Simulation summary

crystal	space group	system	method	remark	result	measured
disodium peroxide	C2/m, No. 12	-	r²SCAN	without LO-TO splitting	ω_max(Γ) 850 cm⁻¹	NaO (P-62m): highest zone-centre phonon = 794 cm⁻¹ (powder, Raman)
KClF2	P63/mmc	-	DFT-LDA	-	cell volume per atom 20 Å³ per atom	-
Rh7Ga	Fm-3m, No. 225	+1.6% uniaxial strain along [001]	PET-MAD-S 1.6 (machine-learned potential)	-	E_strain 2.452 meV atom⁻¹; σ (uniaxial, tension positive) 3.622 GPa	-
Sr2Ag2Se3	C2/m, No. 12	-	r²SCAN	-	CBM effective mass 0.18 m₀	-
CaAgBi	F-43m, No. 216	-	GGA-PBEsol	-	bulk modulus K 51 GPa	-
CdSiAsN	I212121	-	GGA-PBEsol	-	cell volume per atom 17 Å³ per atom	-
MgPd2Cu	Fm-3m, No. 225	-	PET-OMat-S (machine-learned potential)	-	cell volume per atom 15 Å³ per atom	-
cadmium(II) selenide	P3121, No. 152	-	PET-MAD-S 1.6 (machine-learned potential)	without LO-TO splitting	ω_max(Γ) 197 cm⁻¹	-
Al3N2P	I-4m2, No. 119	-	DFT-LDA	-	minimum optical phonon frequency ω_min at the Γ point (imaginary modes negative) 178.2 cm⁻¹	-
Tl2ZrF6	P-3m1, No. 164	at 7.5 GPa	r²SCAN	-	static dielectric constant 16	-
La2Cr2O3Se2	I4/mmm, No. 139	-	PET-OMat-S (machine-learned potential)	not the ground state	single-crystal elastic constant C44 4.79 GPa; VRH Poisson's ratio 0.363	-
W3Pd	Pm-3n, No. 223	-	GGA-PBEsol	-	bulk modulus K 299 GPa	-
SrHg3Ga	I4mm, No. 107	on the lattice of SrZn3Ga	r2SCAN+D3(BJ)	-	DOS near E_F (about ±0.2 eV) 0.338 states/eV per atom	-
ZrFe4Au	F-43m, No. 216	-	MACE-MPA-0 (machine-learned potential)	-	bulk modulus K 176 GPa	-
tantalum(II) oxide	R-3m, No. 166	at 8 GPa	HISS	-	calculated band gap 0.0 eV	-
Mg2Sn2SSe3	Pmm2, No. 25	-	r²SCAN	-	cell volume per atom 24 Å³ per atom	-